Calculated properties

According to r²SCAN, CsO2Sb in C2/c has a cell length a of 8.118 Å, a lattice constant b of 10.01 Å, a c of 5.573 Å, a density of 4.944 g/cm^3, a ⟨d_NN⟩ of 2.232 Å and a cell angle beta (conventional cell) of 121.7 degrees. In the lab, it shows a = 8.102, b = 9.772, c = 5.576 Å (single crystal, 293 K, single-crystal X-ray diffraction, on the paper's own axes).

According to HSE06, gamma-NOTa has a cell length a of 13.04 Å, a lattice constant b of 3.854 Å, a c of 6.704 Å, a density of 8.728 g/cm^3, a ⟨d_NN⟩ of 1.942 Å and a cell angle beta (conventional cell) of 107.6 degrees. Experiment gives NOTa (C2/m) a = 12.931, b = 3.874, c = 6.698 Å (powder X-ray diffraction, on the paper's own axes).